First-principles data

When Ga0.5Al1.5O3 (alloy, R-3c) is measured, the band gap is 7.88 eV (film, XPS energy-loss onset). When rhombohedral ordered Ga0.5Al1.5O3 (R-3, rhombohedral) (+3% uniaxial strain parallel to [0001]) is calculated with PBE, the theoretical Eg (direct) is 4.358 eV.